Calculated properties

Compound & Space group & Case & Theory & Remark & Result & observed \\
\hline
Ga2ScYO6 & P-3, #147 & - & r²SCAN & - & hole mass (harmonic mean over directions) 1.742 m_e; energy of mixing from YGaO3 and ScGaO3 in the P63cm structure -1.568 meV/atom & - \\
ZnLa8(110) & I4/mmm, #139 & d_slab = 22.6 Å & vdW-DF & - & density of states within about 0.2 eV of the Fermi level 1.389 states/eV per atom & - \\
TaRh3 & P63/mmc & - & PET-MAD-S 1.6 (machine-learned potential) & - & volume 14.5 Å³ per atom & TaRh3 (Pm-3m): volume 14.38 Å³/atom (diffraction) \\
BaGa2Ge2 & I4/mmm & (100) surface, 13.4 Å film & r²SCAN+D3(BJ)-ATM & - & calculated band gap 0.00 eV & - \\
Bi4STe2Se3 & Cm, #8 & - & PBEsol+D3(BJ) & doubtful: it includes the strain energy of another functional's geometry & energy of mixing from Bi4STe5 and Bi4SSe5 in the Cm structure 7.655 meV/atom & - \\
Sr3TiRuO7 & I4mm & neutral O vacancy (next to 2 Ru), 48-atom cell & PBEsol & - & density of states within about 0.4 eV of the Fermi level 0.266 states/eV per atom; spin polarisation near the Fermi level -10.11 %; net spin moment of the cell 2.447 μB; largest spin moment on one atom 0.801 μB & - \\
Sn2Pd8Pt & - & (001)-oriented film, approximately 12 Å thick, indexed in the ordered unit cell, with Ni on the outermost Pd sites & HSE06 & doubtful & work function 4.20 eV & - \\
Ga3CuNiIr & P4mm, #99 & - & r²SCAN & - & lattice constant a 3.004 Å; lattice constant c 8.657 Å; density 11.13 g/cm³; mean distance to the nearest neighbour 2.548 Å; mean distance from Ga to its 8 nearest neighbours 2.569 Å & - \\
A15 elemental chromium(111) & - & d_slab = 6.8 Å & PBEsol+DMFT & - & largest lasting moment of a d shell in the paramagnet 1.180 μB; largest instantaneous moment of a d shell 2.465 μB; mass enhancement of the quasiparticles 1.753 & - \\
Ru2Y(10-10) & P63/mmc, #194 & d_slab = 4.5 Å & r²SCAN & - & surface energy 1.95 J/m² & - \\
CoMoTiHf(110) & F-43m, #216 & d_slab = 4.4 Å & LDA & doubtful: it includes the strain energy of another functional's geometry & surface energy 2.54 J/m² & - \\
Pd2AsSe & P21/c, #14 & neutral v(As), supercell size: 32 atoms & r²SCAN & - & mean outward shift of the defect site's first shell of neighbours 0.047 Å; largest shift of a host atom 0.168 Å & - \\
CaYIr4 & F-43m & Sr substituting for Y, 1 in 4 & PBEsol & - & substitution energy 1.72 eV & - \\
Mo3S2Se3Te & Cm & - & rev-vdW-DF2 & - & calculated smallest direct gap 1.189 eV & - \\
SnSr2Sb2(100) & P4/mbm, #127 & d_slab = 16.4 Å & LDA & - & calculated band gap 0.00 eV & - \\
TiSiO4 (titanium orthosilicate) & P21/c, #14 & - & optPBE-vdW & - & calculated smallest direct gap 1.592 eV & - \\